PBEsol+SOC run on Mn₃Co₂Pt₃Ni₄ (P4mm, #99) finished: electronic density of states near the Fermi level (within about 0.4 eV) = 1.268 states/eV per atom, largest single-site spin moment (m_max) = 3.399 Bohr magnetons, largest single-atom μ_orb (magnitude) = 0.088 Bohr magnetons
r2SCAN+rVV10 run on MoO₃-II (P2₁/m, #11) finished: computed width of the largest electronic gap close to EF = 2.324 eV, computed E_LUMO − E_HOMO = 2.324 eV; vs experiment: MoO3 (Pnma): band gap = 2.8 eV (powder, diffuse reflectance)
PBEsol run on HfAuN, film, in (010) orientation,, around 10 Å in thickness, indices relative to the ordered structure's axes, outermost Au exchanged for Ag finished: ⟨dNN⟩ = 2.286 Å, separation of the outermost nuclei along the surface normal = 8.192 Å, distance from a substituted site to the nearest host atom in the film = 2.738 Å
r2SCAN run on MgPd₄As₂ (P1, #1), neutral As on the Mg site (AsMg) (12-fold site), 28-atom simulation cell finished: average outward displacement of the defect's nearest neighbors = 0.002 Å, maximum atomic displacement in the host lattice = 0.287 Å
PBEsol run on Mg4ZnCdO6 (Pm) finished: enthalpy of formation = -2.25 eV atom⁻¹
r2SCAN+rVV10 run on MgBi₂Te₄ (R3̄m, #166), two-dimensional crystal, 2 layers thick finished: me* = 0.12 m_0
LDA run on CoTe (P4/nmm, #129), two-dimensional crystal, 2 layers thick finished: electronic density of states near the Fermi level (within about 0.2 eV) = 1.014 states/eV per atom
HSE06 run on Mg2Cd3Se2Te3 (Cm) finished: computed Eg = 1.90 eV
r2SCAN+rVV10 run on WTe₂ (Pmn2₁, #31) finished: electronic density of states near the Fermi level (within about 0.4 eV) = 0.222 states/eV per atom
r2SCAN run on stannite Cu₂HgGeS₄, Au dopant on a Ge site (AuGe), substitution level 1/4 finished: a = 5.490 Å, unit-cell parameter c = 10.65 Å, average distance from the impurity site to the 4 nearest atoms = 2.403 Å, atomic volume change ΔΩ/Ω0 = 0.889 %
TM run on BiSbV₂O₈ (I4̄, #82) finished: hole eff. mass (directional harmonic avg.) = 1.234 m_0
HSE06 run on BaAu₄In₆ (P6̄m2, #187), neutral Au-site vacancy (VAu) (8-fold site), 33-atom simulation cell, with respect to the elemental phases (remark: doubtful: it includes the strain energy of another functional's geometry) finished: formation energy = 0.93 eV
PET-OMat-S (machine-learned potential) run on HfVS₂Te₂ (P2/m, #10), Sb dopant on a Te site (Sb_Te), substitution level 1/8 (remark: doubtful: it includes the strain energy of another functional's geometry) finished: substitution energy = 1.06 eV
SevenNet-l3i5 (machine-learned potential) run on Ir2InO6 (P-31m) (remark: doubtful: the cell's symmetry or starting geometry may have kept it from a lower structure) finished: enthalpy of formation = -0.90 eV atom⁻¹
HSE06 run on PdCuTe₄ (P2/m, #10), P dopant on a Te site (PTe) (next to 1 Cu and 2 Pd), substitution level 1/32 finished: electronic density of states near the Fermi level (within about 0.4 eV) = 0.396 states/eV per atom
LDA run on ordered Ag₂Te₀.₅Se₂.₅ (I4/m, #87), Bi dopant on a Se site (BiSe) (next to 5 Ag and 1 Te), substitution level 1/15 (remark: doubtful: it includes the strain energy of another functional's geometry) finished: substitution energy = 0.60 eV